Simulation summary

formula  symmetry  case  experiment  method  result
ReSTe  F4̄3m  -  -  PET-OMAD-S+D3(BJ) (machine-learned potential)  enthalpy of formation -0.46 eV atom⁻¹
tantalum disilicide  I4/mmm  (001) facet, 8.2 Å film  bulk TaSi2 (P6422): band gap 0 eV (a metal, no gap)  PBE  theoretical band-gap energy 0.00 eV
Na₃O₉Sb₂Ta  P3̄m1  -  -  LDA  enthalpy of formation -2.24 eV atom⁻¹
CrB-type NiZr  -  (110) facet, 6.3 Å film  -  PBE  surface formation energy 1.91 J m⁻²